First-principles data

Task: estimate the PET-MAD-S 1.6 (machine-learned potential) result for Zr2TiAu (P4_2/mmc).
Answer: volume 19.6 Å3/atom

Task: estimate the rev-vdW-DF2 result for gray Se (remark: doubtful: two programs disagree under rev-vdW-DF2).
Answer: volume 25.9 Å3/atom
In the lab, it shows a volume of 27.26 Å³/atom (diffraction).

Task: estimate the r2SCAN+D3(BJ) result for HfZrSnSe6 (R3).
Answer: volume 26.0 Å3/atom

Q: What does PBEsol give for GaAl6Sb3As4 (C2/m)?
A: The volume is 20.3 Å3/atom.

Task: estimate the r2SCAN result for In4GeSb2Te (I-42m).
Answer: volume 34.0 Å3/atom

Q: What does N12 give for Pt5Ge (P-1)?
A: The volume is 15.1 Å3/atom.

Q: What does PBEsol give for Cd4S3O (P-43m)?
A: The volume is 22.4 Å3/atom.

Task: estimate the PBEsol result for SrCaZnBiAs (Cmc2_1).
Answer: volume 27.1 Å3/atom

Q: What does vdW-DF3-opt2 give for V3Co2Ir (C2/m)?
A: The volume is 12.2 Å3/atom.

Task: estimate the PET-OMat-S (machine-learned potential) result for VCo3S4 (P-43m).
Answer: volume 17.7 Å3/atom

Q: What does r2SCAN+rVV10 give for Ta5Fe (P4/mmm) (biaxial ε∥ = -2.4%, (100) plane)?
A: The volume is 16.4 Å3/atom.

Q: What does PBEsol give for wurtzite GaP (biaxial ε∥ = +0.5%, (11-20) plane)?
A: The volume is 20.2 Å3/atom.
As measured, unstrained GaP (F-43m) has a volume of 20.24 Å³/atom (diffraction).